How well do first-principles methods describe LuV2Al20 (Fd-3m)?

Debye temperature. Calculations give 550 K with DFT-r2SCAN. In the lab it is 502 K (CeCr2Al20-type cubic, ceramic, calorimetric, heat capacity).

Volume. Calculations give 16.09 Å³/atom with DFT-r2SCAN. Measurements give 16.61 Å³/atom (diffraction).